DFT results

| Compound | Symmetry | Case | observed | Theory | Remark | Maximum zone-center phonon frequency (no LO-TO splitting) [1/cm] |
|---|---|---|---|---|---|---|
| Cd1 Hg3 Te4 | P-4m2 | +4.5% [100]/[001] shear strain | - | Stillinger-Weber (force field) | without LO-TO splitting | 192 |
| Mo1 O6 W1 | Pm | -2.4% [010] uniaxial strain | - | rVV10 | without LO-TO splitting | 1003 |
| full-Heusler NbFe2Al | - | biaxially strained by -1.5% in the (001) plane | - | GGA-PBEsol | without LO-TO splitting | 364 |
| Ba2 La1 O6 V1 | C2/m | - | - | SevenNet-0 (machine-learned potential) | without LO-TO splitting | 710 |
| S2 Si1 | P21/c | +1.5% equibiaxial strain in (100), other strain components zero | unstrained S2 Si1 (bulk chain structure of edge-sharing tetrahedra, Ibam): highest zone-centre phonon 630 cm⁻¹ (Raman) | revPBE+D3(BJ) | without LO-TO splitting | 594 |
| LiF | Fm-3m | +1% uniaxial strain along [001] | unstrained LiF (Fm-3m): highest zone-centre phonon 305.2 cm⁻¹ | GGA-PBE | without LO-TO splitting | 288 |
| Hf1 N2 Zr1 | P-6m2 | - | - | PET-MAD-S 1.6 (machine-learned potential) | without LO-TO splitting | 646 |
| Hg1 S1 Se1 Zn1 | R3m | - | - | GGA-PBEsol | without LO-TO splitting | 270 |
| Cl5 Cs3 Mg1 | I4/mcm | - | - | SevenNet-l3i5+D3(BJ) (machine-learned potential) | without LO-TO splitting | 371 |
| LiCaAlP2 | Pmmm | - | - | GGA-PBE | without LO-TO splitting | 427 |
| Ag1 Li3 Ni3 O8 | R-3m | - | - | SevenNet-l3i5 (machine-learned potential) | without LO-TO splitting | 472 |
| 4H-Cu | - | +1.5% [11-20] uniaxial strain | - | EAM (force field) | without LO-TO splitting | 259 |
| L10 TiGa | P4/mmm | - | - | SCAN | without LO-TO splitting | 261 |
| Bi1 Cl3 | - | freestanding sheet | - | SevenNet-0+D3(BJ) (machine-learned potential) | without LO-TO splitting | 252 |
| Si-II | - | - | Si (diamond, Fd-3m): highest zone-centre phonon 521 cm⁻¹ (Raman scattering) | PET-OMat-S (machine-learned potential) | without LO-TO splitting | 314 |
| α-alane (AlH3) | - | - | - | GGA-PBEsol | without LO-TO splitting | 1935 |
| F8 Ge1 Sn1 | C2/m | - | - | PBE+D3(BJ) | without LO-TO splitting | 758 |
| Cd2SeTe | P3m1 | - | - | bond-order (force field) | without LO-TO splitting | 215 |
| Br1 I2 Tl3 | P4/mmm | - | - | PET-OMAD-S (machine-learned potential) | without LO-TO splitting | 93 |
| cubic SrTiO3 | - | - | highest zone-centre phonon 546 cm⁻¹ (cubic perovskite, earlier experimental reports) | GGA-PBE | without LO-TO splitting | 509 |
| As1 Nb1 | I41md | - | highest zone-centre phonon 268 cm⁻¹ (at room temperature, by Raman spectroscopy, on a single crystal) | AM05 | without LO-TO splitting | 270 |
| Al2 Os1 | I4/mmm | biaxially strained by -1.6% in the (001) plane | - | PET-OMAD-S (machine-learned potential) | without LO-TO splitting | 447 |
| Si3 Sn1 | P3m1 | - | - | GFN1-xTB (tight binding) | without LO-TO splitting | 466 |
| InB4Sb5 | Cm | - | - | SevenNet-l3i5 (machine-learned potential) | without LO-TO splitting | 535 |
| C2 Na2 Pd1 | P-3m1 | - | highest zone-centre phonon 1862 cm⁻¹ (powder, Raman) | GGA-PBEsol | without LO-TO splitting | 1845 |
| O4 Ti1 Zr1 | P-4m2 | P = 3 GPa | O4 Ti1 Zr1 (alloy, Pbcn) at ambient pressure: highest zone-centre phonon 799 cm⁻¹ (Raman spectroscopy) | GGA-PBEsol | without LO-TO splitting | 686 |
| Ge1 O4 Sn1 | Cmmm | - | - | GGA-PBEsol | without LO-TO splitting | 773 |
| In2SeS | - | sheet | - | GGA-PBE | without LO-TO splitting | 258 |
| Ga1 In1 N2 | P-4m2 | +3% [001] uniaxial strain | - | DFT-LDA | without LO-TO splitting | 632 |
| Ba3Mo2O7 | I4/mmm | - | - | vdW-DF-cx | without LO-TO splitting | 611 |
| Pb6S3SeTe2 | C2/m | - | - | PET-MAD-S 1.6 (machine-learned potential) | without LO-TO splitting | 183 |
| Ag1 Li2 | P6/mmm | - | - | PET-OMat-S (machine-learned potential) | without LO-TO splitting | 403 |